Computed values

At the r2SCAN+U level, Ca1 La4 Mo2 O12 (C2/m) shows a ρ_calc of 5.65 g/cm3. According to r2SCAN+U+rVV10, Cl8 Mn2 Na3 (C2/m) has a ρ_calc of 2.56 g/cm3, a formation energy with respect to competing phases of 56 meV per atom and a D(EF) of 0.53 per eV per atom. At the r²SCAN level, monoclinic ScOF (P21/c) shows a clamped-ion permittivity ε∞ computed with the r2SCAN functional of 3.51. According to r²SCAN, a (110) slab of Ir1 Na2 Sr6 (Fm-3m) has a surface formation energy of 0.3 J/m^2. At the r2SCAN+rVV10 level, Fe1 Hf1 I6 (P-31c) (remark: the magnetic order is undecided) shows a maximum local magnetic moment of 3.53 μB and a volume magnetization μ0M of 0.00 T. At the Boltzmann equation in r2SCAN level, O6 Sr1 Te1 Zr1 (P312) shows a relative coherence contribution to the lattice thermal conductivity at 300 K (BTE, r2SCAN) of 2.96 %, a ratio of maximum to minimum directional lattice thermal conductivity at 300 K from the Boltzmann transport equation with the r2SCAN functional of 1.76, a lowest principal lattice thermal conductivity at 300 K from the phonon Boltzmann equation with r2SCAN force constants of 3.43 W/m·K, a mean ratio of phonon line width to phonon frequency at 300 K (DFT-BTE, r2SCAN) of 1.47 % and an average κL (r2SCAN, 300 K) of 5.18 W/m·K. At the r²SCAN level, a (201) slab of Nb4 Si1 Zn1 (P4/mcc) shows a work function Φ of 3.9 eV. At the r²SCAN level, a (102) slab of Al1 Ga3 P4 (I-42m) shows an ionisation energy of 5.7 eV. At the r2SCAN+U level, La4MgMo2O12 (P-1) shows a bulk elastic modulus of 107 GPa. At the r²SCAN level, In5 Mg1 S8 (F-43m) shows a 300 K resistivity of 8-nm-wide square nanowires from r2SCAN, corrected for spin-orbit interaction where applicable of 132.1 μΩ-cm, a Drude relaxation time at 300 K (r2SCAN, with any spin-orbit correction) of 6.4 fs, a ρph(77 K) from Ziman's formula (r2SCAN, with any SOC correction) of 15.06 μΩ-cm, an intraband plasma energy at the r2SCAN level of 2.80 eV, a phonon-limited TCR at 300 K (r2SCAN, including any SOC correction) of 0.368 % per K and a resistivity along the most resistive direction divided by that along the least resistive (r²SCAN, any spin-orbit correction included) of 1.00. At the r²SCAN level, a (010) slab of Ga3 La2 Pt4 (Cmce) shows a surface formation energy of 1.1 J/m^2. According to derived from HSE06, and from the Bethe-Salpeter equation (on r2SCAN's bands, from G0W0's gap), with any spin-orbit correction, Y2GeO5 (C2/c) has a lowest bright exciton energy (incl. any SOC shift) of 6.15 eV. According to HSE, LaAgO2 (R-3m) has a κph at 300 K along the most thermally conductive direction, from the BTE at the HSE06 level of 18.24 W/m·K. At the r2SCAN+rVV10 level, a (42-1) slab of B2 Fe5 (C2/c) shows a work function Φ of 4.6 eV. At the DD-r2SCANH with spin-orbit coupling level, ilmenite NaBiO3 (R-3) shows a calculated energy band gap of 3.6 eV. Experimentally, it has an optical gap of 2.6 eV (at an unstated temperature). According to r²SCAN, a (13-3) slab of As3 Cu1 Ge2 (Cc) has a surface formation energy of 0.7 J/m^2.